DFT results

We ran an optimally tuned hybrid (PBE-based, with a spin-orbit correction) on Tl$_{6}$W$_{2}$TeO$_{18}$ in P321 and found that its theoretical difference between the minimum direct gap and the fundamental gap with the optimally tuned hybrid functional is 0.00 eV.
We ran r2SCAN+rVV10 on SrSc2S4 in Cmcm and found that its density ρ is 3.37 g cm⁻³, its energy above the lowest-energy combination of other phases is 27 meV atom⁻¹ and its cohesive energy (E$_{coh}$) is 5.55 eV atom⁻¹.
We ran HSE06 on Zn$_{3}$Ge$_{7}$P$_{6}$ in P$\bar{4}$m2 and found that its theoretical E$_{gap}$ is 0.52 eV.
When lead pyroarsenate (Pb$_{2}$As$_{2}$O$_{7}$) in C2/m is calculated with r2SCAN, the atomic volume is 16.5 Å^3/atom.
When scheelite-type silver(I) perrhenate is calculated with r2SCAN, the net magnetization is 0.00 μ_B/atom.
We ran r2SCAN on the (10$\bar{1}$3) RuIr$_{2}$Zn$_{9}$ surface in P$\bar{3}$m1 (remark: perhaps lowered by a distortion) and found that its surface energy per unit area is 1.19 J m-2.
We ran r2SCAN on Ru$_{2}$ZrPb in Fm$\bar{3}$m and found that its modulus of elasticity in shear is 97 GPa and its Young's modulus is 249 GPa.
We ran r2SCAN on MgGa$_{2}$GeP$_{4}$ in Pmn2$_{1}$ and found that its formation energy per atom is -0.45 eV atom⁻¹.
We ran r2SCAN on CoNi3Ge4 in Pmn21 and found that its atomic volume is 13.2 Å^3/atom.
We ran r2SCAN+rVV10 on BaLa$_{2}$Te$_{4}$ in I$\bar{4}$2d and found that its bulk modulus is 47 GPa.
We ran r2SCAN+rVV10 on HgSe in Pm-3n and found that its atomic volume is 36.2 Å^3/atom. Measurements on HgSe (F-43m) find a volume of 28.15 Å³/atom (diffraction).
When LiMg$_{4}$RhF$_{12}$ in I4$_{1}$md is calculated with r2SCAN, the modulus of elasticity in shear is 45 GPa and the Young's modulus is 116 GPa.
We ran r2SCAN+rVV10 on ZnAlSbTe in Pmn2$_{1}$ and found that its theoretical smallest valence-to-conduction band separation at the same k-point is 1.84 eV.
When Zr11VO24 in P1 is calculated with r2SCAN+U, the formation energy per atom is -3.71 eV atom⁻¹.
When Li$_{2}$Mg$_{3}$BeIn$_{2}$Te$_{8}$ in C2 is calculated with r2SCAN+rVV10, the formation energy per atom is -0.80 eV atom⁻¹.
When antiperovskite Ni$_{3}$GaN is calculated with HSE06, the atomic volume is 10.4 Å^3/atom.
When IrGa$_{2}$ in Fm$\bar{3}$m is calculated with r2SCAN, the modulus of elasticity in shear is 29 GPa and the Young's modulus is 82 GPa.
When Hf$_{3}$Os$_{2}$Sb$_{2}$ in I4/mmm is calculated with r2SCAN, the atomic volume is 21.7 Å^3/atom.
We ran r2SCAN on delafossite silver aluminium oxide in R$\bar{3}$m and found that its density ρ is 6.29 g cm⁻³, its energy above the lowest-energy combination of other phases is -59 meV atom⁻¹ and its cohesive energy (E$_{coh}$) is 5.22 eV atom⁻¹.
We ran r2SCAN on Ti$_{2}$VMo$_{2}$Rh$_{3}$C$_{4}$ in P6$_{3}$/mmc and found that its atomic volume is 11.4 Å^3/atom.
We ran r2SCAN on skinnerite (Cu$_{3}$SbS$_{3}$) and found that its formation energy per atom is -0.27 eV atom⁻¹. In experiments on it, the formation enthalpy is -189.3 kJ/mol (powder, 298 K, EMF with solid electrolyte).
We ran r2SCAN on Pd$_{4}$AgHg$_{3}$ in P4/mmm and found that its formation energy per atom is -0.21 eV atom⁻¹.
When ilmenite-type calcium metastannate is calculated with HSE06, the theoretical smallest valence-to-conduction band separation at the same k-point is 5.08 eV.
When the (113) TaRu$_{4}$Al$_{3}$ surface in P4/mmm is calculated with r2SCAN, the surface energy per unit area is 2.80 J m-2.